Within GW (G0W0@HSE06), Ti4Co3IrP4 (P-43m) is found to have a calculated direct gap E_g,dir of 1.612 eV and a median optical transition energy E_med of 4.151 eV.
Within r²SCAN-L, Li3AgCl4 (R3m) is found to have a calculated band gap E_g of 2.97 eV.
Y4InTe2S (I4/mmm) was studied in PET-OMat-S (machine-learned potential) (remark: without LO-TO splitting), where its highest phonon wavenumber at q = 0 (without LO–TO splitting) equals 229 cm⁻¹.
Within r²SCAN+D3(BJ)-ATM, C14H10N4O4 (P-1) is found to have a mean atomic volume of 10.2 Å3/atom. Experiment gives it a volume of 10.53 Å³/atom (298 K, diffraction).